First-principles data

PBE run on Na4ZrCO6 (space group C2), +3% biaxial strain in the (010) plane finished: strain energy per atom = 3.250 meV per atom, average in-plane stress (σxx + σyy)/2 (tensile > 0) = 1.301 GPa
PET-OMat-S (machine-learned potential) run on MoWO5 (space group Amm2) finished: frequency of the lowest Γ-point optical mode (negative values denote imaginary frequencies) = 79.67 1/cm
optB88-vdW run on MgReSbBi (space group I4/mmm), at 2 GPa finished: volume = 23.3 A^3/atom
PBE run on WTi (space group P21/m) finished: near-Fermi-level density of states (DOS, window half-width ≈ 0.2 eV) = 1.184 states/eV per atom, mean Fermi speed = 3.358 10⁵ m/s
PET-OMat-S (machine-learned potential) run on W2Ru3 (space group R-3m) finished: volume = 14.8 A^3/atom
SevenNet-l3i5 (machine-learned potential) run on PbHfO3 (space group P4mm) finished: volume = 14.5 A^3/atom; vs experimental value: PbHfO3 (Pbam): volume = 14.10 Å³/atom (100 K, diffraction)
PBEsol run on Pd3Cu (space group Cmmm) finished: density ρ = 11.48 g/cm3, ⟨dNN⟩ = 2.673 Å, length of lattice vector a = 5.347 Å, unit-cell edge length b = 7.640 Å, unit-cell parameter c = 2.710 Å, average nearest-neighbor distance at the 12-coordinate Pd site = 2.695 Å
PBE+D3(BJ) run on α-quartz SiO2, -0.75% biaxial strain in the (11-20) plane finished: strain energy per atom = 0.490 meV per atom, average in-plane stress (σxx + σyy)/2 (tensile > 0) = -0.832 GPa
SCAN run on MnFePdNi9 (space group P4mm) finished: net magnetic moment μ = 1.09 μ_B/atom
PBE run on ZrFeGe2 (space group Immm) finished: length of lattice vector a = 5.292 Å, unit-cell edge length b = 8.020 Å, unit-cell parameter c = 17.74 Å
PET-OMat-S (machine-learned potential) run on ordered MgGe0.5Si0.5N2 (space group Pc) finished: Voigt–Reuss–Hill shear modulus = 93.45 GPa, modulus of elasticity (Hill average) = 233.9 GPa, isotropic Poisson ratio (VRH) = 0.251, longitudinal wave speed cL in a polycrystal = 8.694 km s⁻¹, polycrystalline transverse sound velocity = 5.011 km s⁻¹, Debye temperature from elastic constants = 734.9 K
PBEsol run on VTaNbC3 (space group P3m1) finished: near-Fermi-level density of states (DOS, window half-width ≈ 0.4 eV) = 0.430 states/eV per atom
PBEsol run on ordered InGa0.5Al0.5O3 (space group P-6m2), -2.25% biaxial strain in the (0001) plane finished: strain energy per atom = 13.07 meV per atom, average in-plane stress (σxx + σyy)/2 (tensile > 0) = -8.306 GPa
LDA run on ordered Cd0.5Zn0.5Te (space group R3m), -0.75% biaxial strain in the (0001) plane finished: strain component in the direction normal to (0001) = 0.555 %
PBE run on VRuC (space group Pmma) finished: length of lattice vector a = 10.78 Å, unit-cell edge length b = 2.827 Å, unit-cell parameter c = 6.225 Å
r2SCAN run on ordered Ta0.75Nb0.25C (space group Cmmm) finished: near-Fermi-level density of states (DOS, window half-width ≈ 0.4 eV) = 0.302 states/eV per atom
PBE run on SrGeCrNbO6 (space group F-43m) (remark: doubtful) finished: mh* (harmonic average over directions) = 2.224 mₑ
PBE run on Mn2STe (space group P21/m), -2.4% uniaxial strain along [001] (remark: doubtful: the gap is so narrow that the bands may be crossed or inverted) finished: theoretical lowest direct band-gap energy E_dir = 0.264 eV
r2SCAN run on KAlSTe (space group Pmm2), at 4.5 GPa finished: volume = 28.8 A^3/atom
PBE run on Zn2PI (space group P3m1) finished: heat of formation = -0.36 eV per atom
HSE06 run on ordered MgS0.25Se0.75 (space group P-6m2) finished: theoretical lowest direct band-gap energy E_dir = 3.166 eV
PET-OMat-S (machine-learned potential) run on Ti3W3Ru7 (space group R3m) finished: heat of formation = 0.01 eV per atom
rev-vdW-DF2 run on AlB7As8 (space group Pmm2) finished: mh* (harmonic average over directions) = 0.374 mₑ
PBE run on ordered PbZr0.5Ti0.5O3 (space group P4/mmm), started as Cmmm finished: volume = 13.6 A^3/atom